| formula | space group | case | theory | remark | result | experimental value |
|---|---|---|---|---|---|---|
| Ca1 Co1 F4 | I41/a, tetragonal | double counting: following, kelvin: 1200 | PBEsol+DMFT at 1200 K, paramagnetic | - | gap in the paramagnetic DMFT spectral function 7.2 eV; largest long-lived local moment of the paramagnet along a single axis from dynamical mean-field theory 2.9 μ_B; maximum DMFT instantaneous local moment √⟨m_z²⟩ 2.95 μ_B | - |
| Bi5 Na2 Tl1 | I4/mmm, tetragonal | - | r²SCAN | - | cell volume per atom 30.0 Å³/atom | - |
| Fe2 Na1 O6 Pb1 | Pc, monoclinic | - | r²SCAN | - | mass density 6.90 g/cm^3; cohesion energy 4.41 eV per atom; total DOS at the Fermi energy 0.107 per eV per atom | - |
| Li4LaGe2 | R-3m | - | r²SCAN | - | cell volume per atom 19.6 Å³/atom | - |
| I2 O2 Sr2 Zn1 | P-3m1, trigonal | - | r2SCAN+rVV10 | - | magnetic moment 0.00 μ_B/atom | - |
| Cs3TlMo2O8 | P-3m1 | - | r²SCAN | - | magnetic moment 0.00 μ_B/atom | - |
| KCoIO6 | Ama2 | - | r2SCAN+U | the magnetic order is undecided | largest site-resolved magnetic moment 0.93 μ_B; spontaneous magnetization 0.09 T; lowest energy among non-FM spin configurations, referenced to FM 0.0 meV per magnetic atom | - |
| As4 Rh6 Sc1 | P-6m2, hexagonal | - | r²SCAN | - | K0 198 GPa | - |
| Eu1 H6 Mg1 Tc1 | F-43m, cubic | - | r²SCAN | - | mass density 5.29 g/cm^3; decomposition energy ΔEd (compound minus competing phases) 50 meV/atom; cohesion energy 3.07 eV per atom; total DOS at the Fermi energy 0.58 per eV per atom | - |
| Na3N | P6/mmm | - | r²SCAN | - | mass density 1.73 g/cm^3; decomposition energy ΔEd (compound minus competing phases) 262 meV/atom; cohesion energy 1.80 eV per atom; total DOS at the Fermi energy 0.05 per eV per atom | - |
| Br2 Fe1 | I-42d, tetragonal | - | r2SCAN+U+rVV10 | - | formation energy per atom -0.76 eV per atom | Br2 Fe1 (hexagonal, P-3m1): formation enthalpy = -248.9 kJ/mol (298 K) |
| cubic NaNbO3 | - | - | PBE | - | magnetic moment 0.00 μ_B/atom | - |
| Rb2C2O4 | Pbam | - | r2SCAN+rVV10 | - | mass density 3.45 g/cm^3; cohesion energy 5.26 eV per atom | - |
| B1 F4 Li1 | Cmcm, orthorhombic | - | r²SCAN | - | computed Eg^dir 9.82 eV | - |
| NaAuCl2 | I4/mcm | - | r²SCAN | - | formation energy per atom -1.08 eV per atom | - |
| O6 Tc1 Tl2 U1 | Fm-3m, cubic | - | r²SCAN | - | decomposition energy ΔEd (compound minus competing phases) 52 meV/atom | - |
| Li7Ni2Rh5B4 | Cmmm | - | r²SCAN | - | formation energy per atom -0.39 eV per atom | - |
| F1 I1 O2 | Pnma, orthorhombic | - | r2SCAN+D4 | - | mass density 4.65 g/cm^3; decomposition energy ΔEd (compound minus competing phases) 89 meV/atom | - |
| hexagonal YSF | - | - | r2SCAN+D3 | - | magnetic moment 0.00 μ_B/atom | - |
| Fe6 Ge4 Li1 Sn2 | P6/mmm, hexagonal | - | r²SCAN | - | largest site-resolved magnetic moment 2.57 μ_B; spontaneous magnetization 0.00 T; Fermi-level spin polarization magnitude 0.0 %; lowest energy among non-FM spin configurations, referenced to FM -42 meV per magnetic atom | - |
| K2GeV3O10 | Pna21 | - | r2SCAN+U | - | formation energy per atom -2.31 eV per atom | - |
| Eu3 N4 O3 Ta2 | I4/mmm, tetragonal | - | PBE | - | largest site-resolved magnetic moment 6.50 μ_B; spontaneous magnetization 1.32 T; Fermi-level spin polarization magnitude 100 %; lowest energy among non-FM spin configurations, referenced to FM 8 meV per magnetic atom | - |
| Ac2ThO4Br2 | P-3m1 | - | r2SCAN+rVV10 | - | mass density 7.56 g/cm^3; decomposition energy ΔEd (compound minus competing phases) 145 meV/atom; cohesion energy 6.66 eV per atom | - |
| Lu2 O2 Se1 | P63/mmc, hexagonal | - | HSE06 | - | computed E_gap 2.98 eV | - |
| SrCoO3 | P63/mmc | - | r²SCAN | - | magnetic moment 0.20 μ_B/atom | SrCoO3 (cubic perovskite, Pm-3m): saturation moment per atom = 0.5 μB |
| Hf9 Pd10 | P4/mmm, tetragonal | - | r²SCAN | - | magnetic moment 0.21 μ_B/atom | - |
| Au1 K1 Te1 | P63/mmc, hexagonal | - | r2SCAN+rVV10 | - | mass density 6.64 g/cm^3; decomposition energy ΔEd (compound minus competing phases) -46 meV/atom; cohesion energy 3.14 eV per atom; total DOS at the Fermi energy 0.02 per eV per atom | - |
| As2 Mn4 O11 | P-1, triclinic | - | r2SCAN+U+rVV10 | - | mass density 4.78 g/cm^3; decomposition energy ΔEd (compound minus competing phases) 31 meV/atom | - |
| Bi2 Co1 Y6 | P21/c, monoclinic | - | r²SCAN | - | largest site-resolved magnetic moment 0.54 μ_B; spontaneous magnetization 0.00 T; Fermi-level spin polarization magnitude 0.0 %; lowest energy among non-FM spin configurations, referenced to FM -34 meV per magnetic atom | - |
| B2 Ge1 O6 Sr1 | P21/c, monoclinic | - | r²SCAN | - | mass density 4.28 g/cm^3; decomposition energy ΔEd (compound minus competing phases) 112 meV/atom; cohesion energy 6.00 eV per atom | - |
| Bi2 Ca1 S4 | R-3m, rhombohedral | - | r2SCAN+rVV10 | - | formation energy per atom -1.00 eV per atom | - |
| Cl4 F2 Rb2 Ta1 | C2/m, monoclinic | - | r2SCAN+rVV10 | - | magnetic moment 0.00 μ_B/atom | - |